Q: What does r²SCAN+rVV10 give for Mg3O2(TeO3) (space group #36)?
A: The mean atomic volume is 12.2 Å³ per atom.

Q: What does r²SCAN give for YHf3N5 (space group #8)?
A: The mean atomic volume is 13.5 Å³ per atom.

Q: What does rev-vdW-DF2 give for CdI2-type HfTe2?
A: The mean atomic volume is 29.9 Å³ per atom.

Q: What does r²SCAN+rVV10 give for ZnSbCl7 (space group #2)?
A: The mean atomic volume is 24.9 Å³ per atom.

Q: What does r²SCAN give for TiIrO4 (space group #7)?
A: The mean atomic volume is 10.6 Å³ per atom.

Q: What does r²SCAN+rVV10 give for Fe4S3 (space group #161)?
A: The mean atomic volume is 16.9 Å³ per atom.

Q: What does r²SCAN give for BeGa2SiN4 (space group Pc)?
A: The mean atomic volume is 9.9 Å³ per atom.

Q: What does r²SCAN+rVV10 give for Sn2Nb2O5 (space group #2)?
A: The mean atomic volume is 16.9 Å³ per atom.

Task: estimate the r²SCAN result for GeIrO3 (space group P21/c).
Answer: mean atomic volume 10.3 Å³ per atom

Q: What does r²SCAN give for SrZnSnSe4 (space group #58)?
A: The mean atomic volume is 28.4 Å³ per atom.

Q: What does r²SCAN+U give for LiCoBr2F (space group P-1)?
A: The mean atomic volume is 20.4 Å³ per atom.

Q: What does HSE give for Ni3Pt2Cm4Hf5Ge4As2F10 (space group #160)?
A: The mean atomic volume is 16.0 Å³ per atom.

Q: What does r²SCAN+rVV10 give for InNbF8 (space group P1)?
A: The mean atomic volume is 14.6 Å³ per atom.

Q: What does r²SCAN+rVV10 give for Pt2Se (space group #134) (no spin)?
A: The mean atomic volume is 19.4 Å³ per atom.

Task: estimate the r²SCAN+rVV10 result for Bi3SbTe6 (space group #164).
Answer: mean atomic volume 33.5 Å³ per atom

Task: estimate the r²SCAN result for Ti3Ag2Ge3 (space group #12).
Answer: mean atomic volume 16.4 Å³ per atom

Task: estimate the r²SCAN result for BaHfAg4 (space group Pmma).
Answer: mean atomic volume 24.7 Å³ per atom

Task: estimate the r²SCAN+rVV10 result for ZnScInSe4 (space group #160).
Answer: mean atomic volume 25.5 Å³ per atom

Q: What does r²SCAN give for MgZr(SO4)3 (space group R3c)?
A: The mean atomic volume is 14.6 Å³ per atom.

Q: What does r²SCAN give for Sr2Co2ScN3 (space group #10)?
A: The mean atomic volume is 16.3 Å³ per atom.

Task: estimate the HSE result for VO (space group P63/mmc).
Answer: mean atomic volume 10.0 Å³ per atom
Measurements on VO (Fm-3m) find a volume of 8.57 Å³/atom (diffraction).

Task: estimate the r²SCAN result for NiCrO4 (space group #63).
Answer: mean atomic volume 11.3 Å³ per atom
In experiments on it, the volume is 11.57 Å³/atom (diffraction).

Task: estimate the r²SCAN result for TiVPd2Si2 (space group Pmn21).
Answer: mean atomic volume 14.4 Å³ per atom

Task: estimate the r²SCAN+U+rVV10 result for BiCo2GaO5 (space group #61).
Answer: mean atomic volume 12.9 Å³ per atom